HfZrO4 (Pmmn) by SevenNet-0 (machine-learned potential) → V/N 11.5 Å^3/atom
SnGeRhVSe6, sheet by GGA-PBE (remark: doubtful) → valence band maximum below the vacuum level 4.41 eV
CdCO (I212121) by GGA-PBEsol (remark: doubtful) → b-axis lattice constant 6.433 Å
HfSnSe4 (P-3m1), at 1.5 GPa by LAK → calculated bandgap energy 0.61 eV
ordered Ge0.25Si0.75 (Fmm2), ε_[001] = -1.5%, uniaxial by GFN1-xTB (tight binding) → V/N 23.6 Å^3/atom
hafnium(III) nitride (HfN) (P63/mmc) by GGA-PBEsol → V/N 11.5 Å^3/atom [lab value: HfN (Fm-3m): volume = 11.53 Å³/atom (diffraction)]
HfZr2N3 (P-3m1), (0001) biaxial strain, ε = -1% by GGA-PBE → DOS near EF (about ±0.4 eV) 0.328 states/eV per atom, energy difference ΔE with respect to the unstrained lattice 3.259 meV/atom, direction-averaged in-plane stress σip (positive for tension) -4.356 GPa
rock-salt columbium carbide, (111) biaxial strain, ε = -3% by MEAM (force field) → energy difference ΔE with respect to the unstrained lattice 42.93 meV/atom, direction-averaged in-plane stress σip (positive for tension) -19.76 GPa